Q: What does DFT-PBEsol give for Al2Fe3Mo3 (R-3m)?
A: The theoretical bandgap energy is 0.0 eV.

Q: What does PET-MAD-S 1.6 (machine-learned potential) give for NbP (I4_1md)?
A: The incompressibility is 169 GPa.
Experimentally, NbP (I41md) has a bulk modulus of 207 GPa (synchrotron XRD in a diamond anvil cell).

Task: estimate the DFT-r2SCAN result for Pd8Ge3Si (P-6m2).
Answer: a-axis lattice constant 4.238 angstrom, c-axis length 11.44 angstrom, crystal density 10.24 g cm⁻³ and average nearest-neighbor distance 2.554 angstrom

Task: estimate the DFT (LDA) result for FeCuBC (Amm2) (remark: not the ground state; doubtful).
Answer: formation energy per atom 0.3 eV per atom

Q: What does DFT (LDA) give for K2N2TeZn3 (P6/mmm)?
A: The mean atomic volume is 24 Å³ per atom.

Task: estimate the TPSS result for LaPd2As2 (I4/mmm) (+4.5% biaxial strain in the (001) plane, other dimensions held).
Answer: theoretical bandgap energy 0.0 eV
As measured, unstrained LaPd2As2 (ThCr2Si2 type, collapsed tetragonal, I4/mmm) has a band gap of 0 eV (a metal, no gap).

Task: estimate the PET-OMat-S (machine-learned potential) result for RuCo4Si10 (I4/mmm) (+2% biaxial strain in the (001) plane).
Answer: strain energy E_s 5.009 meV/atom and mean in-plane stress (negative in compression) 2.750 GPa

Task: estimate the DFT-PBEsol result for Ba2TiPbO6 (Fm-3m) (-2.4% biaxial strain in the (001) plane).
Answer: crystal density 7.622 g cm⁻³, average nearest-neighbor distance 2.140 angstrom, shortest O–neighbor distance in the first coordination shell 1.920 angstrom, longest O bond length in the first coordination shell 2.202 angstrom and (001) out-of-plane strain 1.723 %